Computed values

[HSE] orthorhombic Zn₆Ni [Cmcm, #63]: electronic DOS in a window of about ±0.4 eV centered on the Fermi energy = 0.209 states/eV per atom
[MS-B86bl] WRh3 [P63/mmc], Si substituting for Rh, 1 in 18: electronic DOS in a window of about ±0.4 eV centered on the Fermi energy = 0.694 states/eV per atom
[optB88-vdW] monoclinic AlLuC [P2₁/m, #11]: electronic DOS in a window of about ±0.4 eV centered on the Fermi energy = 0.136 states/eV per atom
[TASK] O3-NaTiS2 [R-3m], neutral Na interstitial, 28-atom cell: electronic DOS in a window of about ±0.4 eV centered on the Fermi energy = 0.517 states/eV per atom
[HSE] tetragonal InRu₃Nb₂ [P4/mmm, #123], neutral V_In, 24-site supercell: electronic DOS in a window of about ±0.4 eV centered on the Fermi energy = 0.579 states/eV per atom
[r²SCAN] WAl5 [P-1], neutral W vacancy, 36-atom cell: electronic DOS in a window of about ±0.4 eV centered on the Fermi energy = 0.278 states/eV per atom
[rVV10] monoclinic V₂PdS₂Se₄ [C2/m, #12]: electronic DOS in a window of about ±0.4 eV centered on the Fermi energy = 0.322 states/eV per atom
[rev-vdW-DF2] Sr2Ag4GaSn3 [C222], In substituting for Sn (4-fold site), 1 in 9: electronic DOS in a window of about ±0.4 eV centered on the Fermi energy = 0.454 states/eV per atom
[LDA] hexagonal NiTiC [P6̄2m, #189], B_C (next to 3 Ni and 6 Ti), 1 out of 9: electronic DOS in a window of about ±0.4 eV centered on the Fermi energy = 0.617 states/eV per atom
[GGA-PBEsol] tetragonal Al₄Ru₅Ti [P4/mmm, #123]: electronic DOS in a window of about ±0.4 eV centered on the Fermi energy = 0.670 states/eV per atom
[GGA-PBEsol] monoclinic Ni₂Pd₂PtFe₃ [Cm, #8]: electronic DOS in a window of about ±0.4 eV centered on the Fermi energy = 0.879 states/eV per atom, spin polarization around the Fermi energy = -52.66 %, largest local magnetic moment (spin contribution) = 3.032 μ_B
[LDA] Fe3Ge [Pm-3m]: electronic DOS in a window of about ±0.4 eV centered on the Fermi energy = 1.050 states/eV per atom, largest local magnetic moment (spin contribution) = 2.153 μ_B [experimental value: ordered moment 2.2 μB (for Fe, by magnetisation measurements)]